DFT results

* 3R-MoS2 (R3m), +2.25% biaxial strain in the (0001) plane: HSE06@PBE computed E_g 0.99 eV
* cubic perovskite cesium magnesium fluoride: HSE06@PBE computed E_g 8.80 eV
* cubic perovskite calcium titanate: GW (G₀W₀@LDA) computed E_g 3.43 eV; vs measured: CaTiO3 (Pnma): band gap 3.62 eV
* 3C-aluminum nitride: GW (G₀W₀@PBE) computed E_g 4.71 eV; vs measured: band gap 5.34 eV (zinc blende, indirect)
* Hf₂As₂S (P-3m1): DFT-r2SCAN computed E_g 0.66 eV
* O3-sodium cobalt oxide, under 10 GPa: GW (G₀W₀@PBE) computed E_g 1.93 eV
* ordered Sn₀.₂₅Si₀.₂₅Ge₀.₅ (R3m): DFT (LDA) computed E_g 0.00 eV
* PdPtFe₂ (P4/mmm), alternating spin-up and spin-down (001) planes: DFT-PBE computed E_g 0.00 eV
* ordered Al₀.₂₅In₀.₇₅As₀.₂₅Sb₀.₇₅ (R3m): DFT-r2SCAN computed E_g 0.39 eV
* monoclinic zirconia: DFT-PBE computed E_g 3.67 eV; vs measured: band gap 5.5 eV
* Sr₂SbVO₆ (P4/mmm): DFT-PBE computed E_g 0.00 eV
* PdNiLi₄As₄ (C2/m), +0.5% equibiaxial strain in (001): DFT-PBE computed E_g 0.00 eV
* NbK₃O₈ (I-42m), +3.6% biaxial strain parallel to (100), zero out-of-plane strain: DFT-r2SCAN computed E_g 3.29 eV
* Ta2Mo2O11 (R-3m), at 2 GPa: HSE03 computed E_g 3.79 eV
* β-sodium disulfide, +1% equibiaxial strain in (0001): DFT-PBEsol computed E_g 1.23 eV
* GaInO₃ (R-3), +1% biaxial strain parallel to (0001), zero out-of-plane strain: BLYP computed E_g 1.51 eV; vs measured: unstrained GaInO3 (β-Ga2O3 type, C2/m): band gap 3.3 eV (approximate)
* VNbO₅ (Cm), +3% biaxial strain parallel to (001), zero out-of-plane strain: rev-vdW-DF2 computed E_g 1.66 eV
* TaBiSn₂O₆ (Pmm2): r2SCANh computed E_g 2.52 eV
* B5P3As2 (R3m), +1.5% uniaxial strain along [0001]: DFT-HSE06 computed E_g 1.70 eV
* Si₃GeSn₂ (Imm2), +3% axial strain along [010] at fixed cross-section: PW91+SOC computed E_g 0.00 eV
* dimanganese arsenide (P-62m): DFT-PBE computed E_g 0.00 eV
* Cd₃S₂Se (P3m1), -1% equibiaxial strain in (0001): PBE0@PBE computed E_g 2.21 eV
* TiSiO4 (Cmmm): rSCAN computed E_g 1.48 eV
* zinc germanium nitride (R3m), +1.6% equibiaxial strain in (0001): PBEsol0 computed E_g 0.98 eV; vs measured: unstrained ZnGeN2 (Pna21): band gap 3.2 eV (powder, diffuse reflectance at room temperature)